Simulation summary

[DFT-PBE] Li2NbBiO6 (space group R3): cell volume per atom = 12.5 Å³ per atom
[DFT-r2SCAN] Ru2BaSrO6 (space group #225), pressure: 4 GPa: net spin moment = 0.41 μB per atom
[WC] B2 TaRu (space group Pm-3m) (remark: doubtful): avg. Fermi velocity v_F = 3.155 10⁵ m/s
[DFT-PBE] NaLiV4O8 (space group F-43m): cell volume per atom = 10.7 Å³ per atom
[DFT-r2SCAN] Mn3AsO7 (space group #160): net spin moment = 1.09 μB per atom
[AM05] MnZnS2 (space group #8): net spin moment = 0.00 μB per atom
[MACE-MPA-0 (machine-learned potential)] TaAlPb2O6 (space group #225): bulk modulus K = 166 GPa
[WC] BiSb3Se6, atomically thin sheet, biaxially strained in plane by +2.25%: VBM depth below vacuum = 5.77 eV
[DFT-r2SCAN] Mo3Zr2NbN6 (space group #156) (remark: doubtful): largest atomic spin magnetic moment = 0.575 μB
[RPBE] GaInN2 (space group R-3m): calculated E_gap = 0.38 eV [experimental value: In0.5Ga0.5N (alloy, wurtzite, P63mc): band gap 1.75 eV (film, 295 K, optical absorption)]
[DFT-PBE] La2FeGa8 (space group P4/mmm): cell volume per atom = 20.4 Å³ per atom
[PET-OMat-S (machine-learned potential)] V2In3As3 (space group #155) (remark: without LO-TO splitting): top zone-centre optical mode = 213 cm⁻¹
[PW91] VTaN2 (space group #174): formation enthalpy = -1.33 eV atom⁻¹
[rev-vdW-DF2] Sn3GeO4 (space group #12), ε_[001] = +1.5%, uniaxial: CBM effective mass = 0.31 m_e
[BLYP+U] Mn3CoLi2O8 (space group #160): calculated E_gap = 1.07 eV
[DFT-r2SCAN] TaTiO4 (space group #113): lattice constant a = 4.710 Å, length of lattice vector c = 6.139 Å, density = 7.139 g cm⁻³, average nearest-neighbor distance ⟨d_NN⟩ = 1.975 Å, distance from titanium to the closest atom in its first coordination shell = 1.983 Å, maximum first-shell Ti–neighbour separation r_max = 2.102 Å